TaHf3N4 (#166), at p = 1.5 GPa by r2SCAN → volume 11.3 Å³ per atom
Zr2Sn3Se10 (#12), under biaxial strain of +3% in the (100) plane by PBE+D3(BJ) → volume 26.0 Å³ per atom
MgHgS2 (#160) by SevenNet-l3i5 (machine-learned potential) → volume 25.1 Å³ per atom
KIr4O8 (#87), +1% uniaxial deformation along [001] by MACE-MPA-0 (machine-learned potential) → volume 12.6 Å³ per atom [experiment: unstrained KIr4O8 (I4/m): volume 12.23 Å³/atom (110 K, diffraction)]
nickel monoaluminide (#198) by PBE → volume 12.4 Å³ per atom [experiment: NiAl (Pm-3m): volume 11.96 Å³/atom (diffraction)]
MgZnSe2 (#186) by r2SCAN → volume 24.4 Å³ per atom
HfSi2O6 (#5) by PBE → volume 16.2 Å³ per atom
NbAu (P4/nmm) by PBEsol → volume 17.4 Å³ per atom
SbGaNAs (Pm) by PBEsol → volume 19.5 Å³ per atom
Zn2HfSnO6 (#146), under biaxial strain of -1% in the (0001) plane by MACE-MPA-0 (machine-learned potential) → volume 11.8 Å³ per atom
K2Hf2O5 (#52), under biaxial strain of -0.75% in the (001) plane by PET-MAD-S 1.6 (machine-learned potential) → volume 14.9 Å³ per atom
Sc5Al2N7 (#12) by PET-OMat-S (machine-learned potential) → volume 10.7 Å³ per atom
Mg2LuTaO6 (#123) by SevenNet-l3i5 (machine-learned potential) → volume 13.5 Å³ per atom
body-centered tetragonal tin (#139), starting from the Immm structure by GFN1-xTB (tight binding) → volume 19.8 Å³ per atom [experiment: volume 29.51 Å³/atom (diffraction)]
Na3Cr3GeO8 (#10), +2% uniaxial deformation along [010] by PET-OMat-S (machine-learned potential) → volume 11.5 Å³ per atom
Cd3BN3 (#123) by SevenNet-0 (machine-learned potential) → volume 13.9 Å³ per atom